LDA gives tetragonal NaCdSi (space group No. 129) an average volume per atom of 21.6 Å³ per atom.
vdW-DF-cx predicts that SnSi3 (space group P3m1) (-2.4% biaxial strain in the (0001) plane) has an average volume per atom of 23.0 Å³ per atom.
r2SCAN gives hexagonal SrPd5 (space group No. 191) an average volume per atom of 18.6 Å³ per atom. Experimentally, it has a volume of 18.37 Å³/atom (diffraction).
r2SCAN predicts that table salt (NaCl) (pressure: 4 GPa) has an average volume per atom of 19.6 Å³ per atom. When NaCl (Fm-3m) at ambient pressure is measured, the volume is 22.43 Å³/atom (298 K, diffraction).
PBEsol predicts that tetragonal NiPtAl2 (space group No. 123) has an average volume per atom of 13.2 Å³ per atom.
PBE gives T2-MgAl2C2 (space group No. 164) (-1% strain applied along the [11-20] axis) an average volume per atom of 11.5 Å³ per atom. In experiments on unstrained MgAl2C2 (P-3m1), the volume is 11.49 Å³/atom (298 K, diffraction).
non-SCC DFTB (tight binding) predicts that cubic boron nitride (BN) (space group No. 216) (-2.4% strain applied along the [110] axis) has an average volume per atom of 6.2 Å³ per atom. As measured, unstrained BN (F-43m) has a volume of 5.91 Å³/atom (diffraction).
rSCAN predicts that Al (space group Fm-3m) (at 12 GPa) has an average volume per atom of 14.4 Å³ per atom. In the lab, Al (Fm-3m) at ambient pressure shows a volume of 16.60 Å³/atom (diffraction).
r2SCAN gives tetragonal TiTaGe2 (space group No. 123) an average volume per atom of 17.6 Å³ per atom.
PBE gives trigonal ordered In0.5Ga0.5N (space group No. 156) ((0001) in-plane biaxial strain of -3%) an average volume per atom of 13.3 Å³ per atom.
PET-MAD-S 1.6 (machine-learned potential) predicts that CdSe (space group P63/mmc) has an average volume per atom of 23.2 Å³ per atom. Experiment gives CdSe (P63mc) a volume of 28.05 Å³/atom (diffraction).
LDA gives hexagonal silicon carbide (SiC) (space group No. 187) an average volume per atom of 8.9 Å³ per atom. When SiC (R3m) is measured, the volume is 10.34 Å³/atom (diffraction).
LDA gives tetragonal KMgAs (space group No. 129) an average volume per atom of 25.4 Å³ per atom.
PBEsol gives Nb2Zr2CN (space group P4mm) an average volume per atom of 14.8 Å³ per atom.
PET-OMat-S (machine-learned potential) gives hexagonal diamond silicon (space group No. 194) ((10-10) in-plane biaxial strain of +3%) an average volume per atom of 21.4 Å³ per atom. Measurements on unstrained Si (Fd-3m) find a volume of 20.02 Å³/atom (298 K, diffraction).
PBEsol gives hexagonal ordered Si0.5Ge0.5 (space group No. 187) ((10-10) in-plane biaxial strain of -3.6%) an average volume per atom of 20.1 Å³ per atom.